Compound, Symmetry, System, lab value, Method, Remark, Result
Sr3MgO, Pm-3m, -, -, r²SCAN+rVV10, -, formation energy from the elements -1.19 eV atom⁻¹
ScPbIO6, "P312, #149", -, -, DFT-r2SCAN, -, C13 57.14 GPa; C33 99.74 GPa; C44 38.40 GPa; Poisson's ratio (Hill) 0.321; longitudinal acoustic velocity (polycrystalline average) 4.970 km/s; polycrystalline transverse sound velocity 2.552 km/s
K4CuAgSbBi, "Cm, #8", -, -, evGW@r²SCAN, -, computed smallest direct gap 2.222 eV
TaCoNi2, "I4/mmm, #139", -, -, DFT-PBEsol, -, cell volume per atom 11.8 Å³/atom
Nb4Mo3Ir2, "P-3m1, #164", -, -, DFT-PBEsol, -, minimum optical phonon frequency ω_min at the Γ point (imaginary modes negative) 85.46 cm^-1
RuAl2, "Fm-3m, #225", lattice parameters set to PtAl2 values, -, DFT-r2SCAN, -, mean nearest-neighbour distance 2.555 Å; mean distance between the ruthenium site and the 8 closest atoms 2.555 Å
BaSrAgBi, "F-43m, #216", under biaxial strain of -1% in the (111) plane, -, DFT-PBEsol, -, E(ε) − E(0) 1.433 meV/atom; direction-averaged in-plane stress σ_ip (positive for tension) -0.636 GPa
MoIr3Al2, P4/mmm, -, -, WC, -, electronic DOS in a window of about ±0.2 eV centered on the Fermi energy 0.291 states/eV per atom
PtCu3, "Pm-3m, #221", "uniaxially strained by +3% along [110], zero transverse strain", -, LDA (VWN), -, electronic DOS in a window of about ±0.2 eV centered on the Fermi energy 0.457 states/eV per atom
Cd2SnPbP3Sb, "P1, #1", -, -, DFT-PBEsol, -, cell volume per atom 27.9 Å³/atom
TlAu2Sb, "P4/mmm, #123", -, -, HSE03, -, electronic DOS in a window of about ±0.2 eV centered on the Fermi energy 0.383 states/eV per atom; Fermi velocity averaged over the Fermi surface 10.43 10⁵ m/s
BaGd2Se3, "P-3m1, #164", -, -, DFT (LDA), not the ground state, net spin moment 2.25 μB per atom
ZrMnZn3Hg, "R3m, #160", -, -, AM05, -, net spin moment 0.20 μB per atom
A15 Nb3Si, Pm-3n, -2.25% biaxial strain in the (001) plane, "unstrained Nb3Si (A15, Pm-3n): band gap = 0 eV (a metal, no gap)", r²SCAN+rVV10, -, computed electronic band gap 0.00 eV
Mn3P, Cmcm, -, -, DFT-PBEsol, -, net spin moment 0.34 μB per atom
RhNi2Cu2Al5, "P4mm, #99", -, -, DFT-r2SCAN, -, ρ 6.403 g/cc; mean nearest-neighbour distance 2.514 Å; lattice parameter a 2.940 Å; c 14.47 Å; mean distance between the rhodium site and the 8 closest atoms 2.565 Å
MgSc2SiSe6, "R-3, #148", -, -, DSH, -, computed electronic band gap 1.40 eV
antifluorite dipotassium oxide, -, -, -, DFT-PBEsol, -, isotropic shear modulus μ (Hill approximation) 14.27 GPa; Hill-averaged Young's modulus 37.13 GPa; C11 67.38 GPa; C12 12.98 GPa; C44 8.98 GPa
HfTiSi2C4, P3m1, -, -, PET-OMat-S (machine-learned potential), -, formation energy from the elements -0.11 eV atom⁻¹
ScBr2I, C2/m, +1.2% biaxial strain in the (001) plane, -, RS-DDH, -, computed smallest direct gap 4.567 eV
InGa2AlAs4, I-4, -, -, SCAN, -, electron effective mass 0.06 m₀
MgAlInPbO6, "R3, #146", -, -, r²SCAN+rVV10, doubtful, reciprocal of the direction-averaged inverse hole effective mass 1.931 m₀
C4H4N2O3, "P-1, #2", at 3 gigapascals, "C4H4N2O3 (P-1) at ambient pressure: volume = 9.08 Å³/atom (150 K, diffraction)", CHGNet 0.3.0+D3(BJ) (machine-learned potential), -, cell volume per atom 7.7 Å³/atom
Mn3WO6, "R-3, #148", -0.5% axial strain in the [11-20] direction, "unstrained Mn3WO6 (Ni3TeO6-type, R3): ordered moment = 4.4 μB (for Mn, 5 K, neutron powder diffraction)", TASK, not the ground state, maximum site-projected spin moment 4.594 μ_B
Y2Co8SiGe, "Immm, #71", -, -, MVS, -, electronic DOS in a window of about ±0.4 eV centered on the Fermi energy 1.232 states/eV per atom; spin polarization ratio near the Fermi energy -69.25 %; maximum site-projected spin moment 1.877 μ_B
TiRuNi3Al3, Amm2, -0.8% uniaxial strain along [100], -, DFT-HSE06, -, computed electronic band gap 0.00 eV
LiNbRhTl, "F-43m, #216", -, -, DFT (LDA), -, reciprocal of the direction-averaged inverse hole effective mass 0.290 m₀
Ba2BiBr, R-3m, -, -, DFT-PBEsol, doubtful, average high-frequency dielectric constant 8.301; orientationally averaged refractive index in the long-wavelength limit 2.881
HgInAsS, "R3m, #160", -, -, DFT-r2SCAN, -, K_0 56 GPa
gray As, R-3m, +1% uniaxial strain along [1-100], unstrained As (R-3m): volume = 21.53 Å³/atom (diffraction), HSE06+D3(BJ), -, cell volume per atom 20.2 Å³/atom
NaBa4Ta3O12, "Im-3m, #229", -, -, DFT-PBEsol, -, electron effective mass 0.76 m₀
TiCr2AlC2 (chromium titanium aluminum carbide), "P63/mmc, #194", strained +3.38% in shear between [11-20] and [0001], -, DFT-r2SCAN, -, electronic DOS in a window of about ±0.4 eV centered on the Fermi energy 0.507 states/eV per atom; spin polarization ratio near the Fermi energy 30.73 %; maximum site-projected spin moment 1.566 μ_B